ZrSe3 (zirconium selenide), freestanding sheet by WC -> ionization potential 5.20 eV
beta-Si3N4(0001) slab, film 7.2 angstroms in thickness by RPBE -> electron affinity 3.61 eV [experiment: Si3N4 (amorphous): electron affinity = 2.1 eV]
Al4As2PSb (space group Pm) by PBEsol0 (remark: doubtful: it includes the strain energy of another functional's geometry) -> energy of mixing from Al4As3Sb and Al4P3Sb in the Pmm2 structure 3.988 meV/atom
spinel CdGa2O4 (space group Fd-3m) by LDA -> calculated widest gap near the Fermi level 1.397 eV, calculated gap between filled and empty levels 1.397 eV [experiment: band gap = 3.5 eV (powder, diffuse reflectance)]
Hf4Se4Te3S (space group P3m1, trigonal) by PBE+D3(BJ) -> density of states within about 0.4 eV of the Fermi level 0.188 states/eV per atom
ZrVS4 (zirconium vanadium sulfide) (space group P-6m2, hexagonal), Cl atom occupying a S lattice site (next to 3 Zr), (0001)-oriented, in-plane biaxial strain of +1%, 1 of 16 sites doped by PBE+D3(BJ) -> density of states within about 0.4 eV of the Fermi level 0.470 states/eV per atom, spin polarisation near the Fermi level -23.71 %, net spin moment of the cell 2.327 μB, largest spin moment on one atom 0.725 μB
Ni-Cu-Al compound NiCu2Al (space group F-43m, cubic) by SevenNet-0 (machine-learned potential) (remark: without LO-TO splitting) -> highest zone-center phonon frequency 273 cm⁻¹
Hg3AuSO (space group Pmm2, orthorhombic) by MACE-MPA-0 (machine-learned potential) (remark: doubtful: it includes the strain energy of another functional's geometry) -> energy of mixing from AuHg3O2 and AuHg3S2 in the Pmma structure -23.75 meV/atom
AlInO3 (aluminum indium oxide) (space group P6_3/mmc, hexagonal), (10-10) slab, film 8.5 angstroms in thickness by MACE-MPA-0 (machine-learned potential) -> surface energy 0.88 J/m²
ordered W0.75Mo0.25O3 (space group P4, tetragonal), neutral O vacancy (site 5 of 6), supercell of 32 atoms by PBEsol (remark: doubtful) -> net spin moment of the cell 0.223 μB, largest spin moment on one atom 0.060 μB
CaF2 (space group Fm-3m), S substituting for F, 1 in 16 by PBEsol -> net spin moment of the cell 1 μB, largest spin moment on one atom 0.557 μB
InSbSe3 (space group R3m, rhombohedral), freestanding sheet, 2-layer by PBE+D4 (remark: doubtful) -> electron affinity 4.44 eV
Ba3ZrTi2O9 (barium zirconium titanium oxide) (space group Amm2, orthorhombic), neutral Ba vacancy (site 1 of 2), supercell of 30 atoms by MS2 -> net spin moment of the cell 2 μB, largest spin moment on one atom 0.235 μB
Nb-W-Al compound NbWAl10 (space group P312, trigonal), Cd atom occupying an Al lattice site (site 1 of 5), x_Cd = 10% by r²SCAN -> lattice constant a 5.036 Å, lattice constant c 8.828 Å, mean distance from the doped site to its 12 nearest neighbours 2.876 Å, change in volume per atom 4.257 %
SiO2 (space group C2), neutral Si vacancy (site 1 of 3), 24-atom cell, Si-rich by r2SCAN+D3(BJ) (remark: doubtful: it includes the strain energy of another functional's geometry) -> formation energy 16.29 eV
WSiGe(010) slab (space group Cmmm, orthorhombic), film 11.9 angstroms in thickness by LDA -> surface energy 2.17 J/m²
ordered Hf0.4Zr0.6S2, As atom occupying a S lattice site (site 1 of 5) in a sheet, x_As = 5% by r²SCAN -> calculated widest gap near the Fermi level 0.921 eV, calculated gap between filled and empty levels 0.000 eV
SnO2 (space group P3221), (0001) surface, 10.6 Å film by PBEsol -> electron affinity 5.77 eV [experiment: SnO2 (rutile, P42/mnm): electron affinity = 4.5 eV (approximate, from conduction band minimum versus vacuum)]
Tl3SbS3 (space group R3m, rhombohedral), neutral antisite Sb on the S sublattice, 28-atom host supercell, chemical potentials taken from the elemental phases by PBEsol -> formation energy 1.65 eV
HfTiSi (hafnium titanium silicide) (space group Cmcm, orthorhombic), (001) slab, film 8.6 angstroms in thickness by PBEsol -> surface energy 1.65 J/m²
rock-salt GeTe (space group Fm-3m), (100) surface, 12.0 Å film by PBE -> calculated band gap 0.35 eV [experiment: bulk GeTe (distorted rock salt, R3m): band gap = 0.6 eV]
WMo2Si6 (tungsten molybdenum silicide) (space group C222, orthorhombic), (001) slab, film 6.6 angstroms in thickness by revPBE -> work function 4.37 eV
ordered MgS0.5Se0.5(11-20) slab (space group P3m1, trigonal), film 10.4 angstroms in thickness by PBE -> surface energy 0.45 J/m²
GeC (space group P3m1, trigonal), neutral Ge vacancy (site 4 of 5), 30-atom host supercell, C-rich regime by r²SCAN (remark: doubtful: it includes the strain energy of another functional's geometry) -> formation energy 7.28 eV
rock-salt BiY(001) slab (space group Fm-3m, cubic), film 15.6 angstroms in thickness by r²SCAN -> work function 3.98 eV
CaTlScN2 (calcium thallium scandium nitride) (space group R3m, rhombohedral), (11-20) slab, film 3.4 angstroms in thickness by PBE -> electron affinity 2.05 eV
AlGa3In2AsP5 (space group P1, triclinic) by PET-MAD-S 1.6+D3(BJ) (machine-learned potential) -> shear modulus (Hill average) 40.83 GPa, Young's modulus (Hill average) 103.4 GPa, highest zone-centre vibration of the computed cell 418.9 cm⁻¹, energy of mixing from In2Ga3AlAs6 and In2Ga3AlP6 in the C2 structure 3.572 meV/atom, Poisson's ratio (Hill average) 0.266, Vickers hardness (empirical estimate) 6.166 GPa
SnPb4MgSe2S4 (space group Pm, monoclinic) by PBE -> density 6.621 g/cm³, mean distance to the nearest neighbour 2.854 Å, lattice constant a 7.294 Å, lattice constant b 4.181 Å, lattice constant c 10.34 Å, β of the conventional cell 90.03 °
hcp Co(0001) slab, film 18.1 angstroms in thickness by PW91 -> net magnetic moment 1.59 μB per atom
Zn4Mg2S3Se3 (space group P3m1, trigonal), Al atom occupying a Zn lattice site (site 2 of 4), 1/12 substitution by PET-OMat-S (machine-learned potential) -> substitution energy 0.32 eV
Mo2SSeTe2 (space group P3m1, trigonal), P atom occupying a S lattice site, 1/4 substitution by r²SCAN (remark: doubtful: it includes the strain energy of another functional's geometry) -> substitution energy 1.32 eV
NaCl-type HfC(001) slab, film 11.6 angstroms in thickness by r2SCAN+SOC -> work function 4.10 eV [experiment: HfC (Fm-3m): work function = 4.63 eV]